DFT results

formula; space group; functional; enthalpy of formation [eV/atom]; measured
CrP4 (chromium tetraphosphide); No. 15; r2SCAN+D3; -0.35; -
B1 lithium chloride; -; r2SCAN meta-GGA; -2.07; formation enthalpy -408.8 kJ/mol (cubic, 298 K)
TiBr2; P-3m1; r2SCAN meta-GGA; -1.38; formation enthalpy -398 kJ/mol (CdI2 type)
CaF2 (calcium fluoride); No. 225; vdW-DF3-opt2; -4.13; formation enthalpy -1228 kJ/mol (298 K)
CsCl-type ScIr; -; AM05; -0.96; formation enthalpy -180 kJ/mol (give or take 0.031, by direct synthesis calorimetry)
CsYZnSe3; No. 63; revPBE+D3; -1.41; -
spinel LiTi2O4; No. 227; vdW-DF2; -3.17; -
RbCaF3 (rubidium calcium fluoride); No. 221; r2SCAN+rVV10; -3.76; -